Simulation summary

PET-OMat-S (machine-learned potential) run on Zr2SSeTe2 (space group P3m1), As substituting for Te (site 1 of 2), 1 in 8 (remark: doubtful: it includes the strain energy of another functional's geometry) finished: substitution energy E_sub = 0.68 eV
PBE+D3(BJ) run on AgCuIn₄ (space group I422) (remark: doubtful: it includes the strain energy of another functional's geometry) finished: formation energy per atom = 0.02 eV/atom
GGA-PBE run on Co₂SiO₄ (space group I4₁/amd), Ga-on-Si substitution, substituted fraction x = 1/4 finished: substitution energy E_sub = 2.67 eV
PW91 run on β-tin Si (space group I4₁/amd), (001) facet, 10.6 Å thick film (remark: doubtful: it includes the strain energy of another functional's geometry) finished: surface energy per unit area = 0.74 J/m^2; vs measured: Si (Fd-3m): surface energy = 1.24 J/m² (single crystal, solid-vapour)
GGA-PBE run on Li₂MgCd (space group Fm3̄m), (110) facet, 11.8 Å thick film finished: surface energy per unit area = 0.65 J/m^2
LDA run on ScZn₂ (space group I4₁/amd), (001) facet, 11.8 Å thick film finished: near-Fermi-level density of states (DOS, window half-width ≈ 0.2 eV) = 0.784 states/eV per atom
PW91 run on AuCu₅Sn₆ (space group P3̄m1), In-on-Sn substitution (site 3 of 3), x_In = 16.7% finished: near-Fermi-level density of states (DOS, window half-width ≈ 0.4 eV) = 0.361 states/eV per atom
PET-OMAD-S (machine-learned potential) run on alpha-ZrSi, (100) facet, 3.5 Å thick film finished: surface energy per unit area = 2.40 J/m^2
GGA-PBE run on SnPtTe₄ (space group C2/m), (100) facet, 10.9 Å thick film finished: near-Fermi-level density of states (DOS, window half-width ≈ 0.2 eV) = 0.322 states/eV per atom
vdW-DF-cx run on rutile SnO₂, (001) facet, 4.8 Å thick film finished: E_vac − E_CBM = 5.80 eV; vs measured: SnO2 (P42/mnm): electron affinity = 5 eV
GGA-PBEsol run on chalcopyrite BeSiAs₂, Se-on-As substitution, substituted fraction x = 1/16 (remark: doubtful) finished: total spin moment ms of the cell = 0.208 μB, maximum spin magnetic moment on a single atom = 0.012 μB
vdW-DF-cx run on Zr2CuSe4 (space group I41/amd) finished: near-Fermi-level density of states (DOS, window half-width ≈ 0.4 eV) = 0.382 states/eV per atom
GGA-PBEsol run on bcc Fe (space group Im-3m), (001) surface, 9.8 Å film finished: net magnetization = 2.39 μB/atom
GGA-PBEsol run on LaAuSn (space group P6₃mc), ε_biaxial = +1.2%, strain plane (0001) finished: length of lattice vector a = 4.810 Å, unit-cell edge length c = 7.633 Å; vs measured: unstrained LaAuSn (LiGaGe-type hexagonal, P63mc): a = 4.738, c = 7.863 Å (single crystal, 296 K, single-crystal XRD)
r²SCAN run on SrPd2Ge2 (space group I4/mmm), La substituting for Sr, 1 in 5 finished: substitution energy E_sub = -0.68 eV
GGA-PBE run on K3BrI2 (space group P-3m1), (10-10) surface, 4.3 Å film finished: E_vac − E_CBM = 2.24 eV
PET-MAD-S 1.6+D3(BJ) (machine-learned potential) run on SeS3 (space group P3121) finished: formation energy per atom = -0.04 eV/atom
r²SCAN run on NbSiAs (space group P4/nmm), (100) surface, 5.2 Å film finished: work function Φ = 4.59 eV
GGA-PBE run on BaSrTi2O6 (space group Imm2), V substituting for Ti, 1 in 8 finished: length of lattice vector a = 5.658 Å, cell parameter along the b axis = 7.942 Å, unit-cell edge length c = 5.673 Å, average distance from the impurity site to the 6 nearest atoms = 1.977 Å, relative variation of the volume per atom = -0.736 %
r²SCAN run on TiMo6 (space group C2/m), (110) surface, 8.6 Å film finished: near-Fermi-level density of states (DOS, window half-width ≈ 0.2 eV) = 0.864 states/eV per atom
LDA run on RbAsF₆ (space group R3̄), (112̄0) facet, 11.4 Å thick film finished: calculated energy band gap = 5.26 eV
B3LYP run on MgCd₂Zn₃O₆ (space group C2) finished: calculated energy band gap = 2.44 eV
LDA run on FeCoPtNi (space group Pmmm), Pd substituting for Ni, 12.5% Pd finished: near-Fermi-level density of states (DOS, window half-width ≈ 0.4 eV) = 0.913 states/eV per atom, spin polarization around the Fermi energy = -38.06 %, total spin moment ms of the cell = 43.64 μB, maximum spin magnetic moment on a single atom = 2.886 μB
PBE0 run on MgZn₅O₆ (space group P3m1), Ag-on-Zn substitution (site 2 of 5), substituted fraction x = 1/15 (remark: doubtful) finished: total spin moment ms of the cell = 1 μB